PBEsol predicts that a (001)-cut slab of AlGaSc (film thickness ~8 Å, plane indexed on the ordered lattice, In replacing the outermost Ga atoms) has a N(E) within ~0.2 eV of E_F of 0.637 states/eV per atom.
PBEsol predicts that a (110) slab of half-Heusler MnNiSb (space group #216) (10.3 Å slab) has a N(E) within ~0.2 eV of E_F of 0.341 states/eV per atom, a spin polarisation of the electronic states near the Fermi level of 69.29 % and a maximum local spin moment of 3.764 μ_B.
HISS predicts that a (001) slab of Mo2V (space group #11) (14.9 Å slab) has a N(E) within ~0.2 eV of E_F of 0.480 states/eV per atom.
PBEsol predicts that the (110) surface of FePd2Au (space group P4/mmm) (7.8 Å film) has a N(E) within ~0.2 eV of E_F of 0.740 states/eV per atom, a spin polarisation of the electronic states near the Fermi level of -61.28 % and a maximum local spin moment of 3.225 μ_B.
r2SCAN+rVV10 predicts that AgAu3 (space group #194) has a N(E) within ~0.2 eV of E_F of 0.307 states/eV per atom.
HISS gives a (100) slab of CaNiSb2 (space group #129) (6.5 Å slab) a N(E) within ~0.2 eV of E_F of 0.496 states/eV per atom.
PBEsol+D3(BJ) gives a (110) slab of AsIn2P (space group #123) (13.9 Å slab) a N(E) within ~0.2 eV of E_F of 0.658 states/eV per atom.
PBEsol predicts that the (110) surface of UNi2In (space group Fm-3m) (9.0 Å film) has a N(E) within ~0.2 eV of E_F of 1.858 states/eV per atom, a spin polarisation of the electronic states near the Fermi level of 57.45 % and a maximum local spin moment of 1.915 μ_B.
PBEsol gives a (100) film of Pd7In (about 8 Å thick, with Al for the outermost In) a N(E) within ~0.2 eV of E_F of 1.302 states/eV per atom.
r2SCAN+SOC gives a (110) slab of IrRuSc2 (space group #225) (4.5 Å slab) a N(E) within ~0.2 eV of E_F of 1.113 states/eV per atom.
r²SCAN gives a (110) slab of FePdZr2 (space group #123) (4.5 Å slab) a N(E) within ~0.2 eV of E_F of 0.773 states/eV per atom, a spin polarisation of the electronic states near the Fermi level of -17.88 % and a maximum local spin moment of 2.136 μ_B.
r²SCAN predicts that the (100) surface of Ta2Mo (space group C2/m) (16.0 Å film) has a N(E) within ~0.2 eV of E_F of 0.992 states/eV per atom.
r2SCAN+SOC gives the (11-20) surface of Y2PTe (space group P63/mmc) (8.1 Å film) a N(E) within ~0.2 eV of E_F of 0.488 states/eV per atom.
r2SCAN+rVV10 gives MnPt2Sc (space group #139) a N(E) within ~0.2 eV of E_F of 0.331 states/eV per atom, a Fermi velocity averaged over the Fermi surface of 6.322 10⁵ m/s, a spin polarisation of the electronic states near the Fermi level of -19.78 % and a maximum local spin moment of 4.232 μ_B.
r2SCAN+SOC predicts that a (010) slab of MnP-type tungsten phosphide (space group #62) (8.1 Å slab) has a N(E) within ~0.2 eV of E_F of 0.568 states/eV per atom.
rMS-RPBEl gives ErCuGe (space group P63mc) a N(E) within ~0.2 eV of E_F of 2.288 states/eV per atom, a spin polarisation of the electronic states near the Fermi level of -92.62 % and a maximum local spin moment of 2.705 μ_B.
LDA gives CoNi2Sn4 (space group #12) a N(E) within ~0.2 eV of E_F of 0.579 states/eV per atom.
PBEsol predicts that a (0001)-cut slab of AgAu8Zn6 (roughly 11 angstroms thick, using the ordered phase's crystallographic axes) has a N(E) within ~0.2 eV of E_F of 0.299 states/eV per atom.
HSEsol predicts that a (110) slab of Pt2RuSc3 (space group #123) (7.0 Å slab) has a N(E) within ~0.2 eV of E_F of 0.482 states/eV per atom.
r²SCAN predicts that BaBi2Mn2 (space group #139) (remark: not the ground state) has a N(E) within ~0.2 eV of E_F of 0.739 states/eV per atom, a spin polarisation of the electronic states near the Fermi level of -52.22 % and a maximum local spin moment of 4.088 μ_B. Experimentally, it has an ordered moment of 3.83 μB (ThCr2Si2-type, single crystal, for Mn, 4 K, single-crystal neutron diffraction).
optB88-vdW gives a (110) slab of MoW5 (space group #12) (9.0 Å slab) a N(E) within ~0.2 eV of E_F of 0.804 states/eV per atom.
PBEsol gives a (110) slab of AlMo2Ti (space group #216) (4.4 Å slab) a N(E) within ~0.2 eV of E_F of 1.053 states/eV per atom.
HSEsol predicts that a (11-20) slab of Mo4Nb2W3 (space group #164) (4.5 Å slab) has a N(E) within ~0.2 eV of E_F of 0.626 states/eV per atom.
HSE06 predicts that CuNiSn6 (space group #148) (remark: doubtful) has a N(E) within ~0.2 eV of E_F of 0.294 states/eV per atom.
HSE06 predicts that TiRuP (space group P-62m) has a N(E) within ~0.2 eV of E_F of 0.466 states/eV per atom.
HSE06 predicts that a (100) slab of Ca2CuPd2 (space group #71) (6.4 Å slab) has a N(E) within ~0.2 eV of E_F of 0.344 states/eV per atom.
LDA predicts that Cu2Rh2Zn3 (space group #166) has a N(E) within ~0.2 eV of E_F of 0.441 states/eV per atom.
LDA predicts that CrMoN4Ti2 (space group #156) (remark: doubtful: the average over energy may be far from the value at the Fermi level itself, and can even change the other way) has a N(E) within ~0.2 eV of E_F of 0.639 states/eV per atom.
rev-vdW-DF2 gives 1T-tantalum disulfide (space group #164) a N(E) within ~0.2 eV of E_F of 0.501 states/eV per atom and a Fermi velocity averaged over the Fermi surface of 5.249 10⁵ m/s.
r2SCAN+SOC predicts that the (10-10) surface of ZrTaAlC (space group P63mc) (13.7 Å film) has a N(E) within ~0.2 eV of E_F of 0.518 states/eV per atom.
HSE06 gives the (100) surface of V2Co2Au (space group P4/mbm) (10.2 Å film) a N(E) within ~0.2 eV of E_F of 0.556 states/eV per atom.
HSE06 predicts that the (10-10) surface of Ti3Pd3Ge2Si (space group P-62m) (11.3 Å film) has a N(E) within ~0.2 eV of E_F of 0.430 states/eV per atom.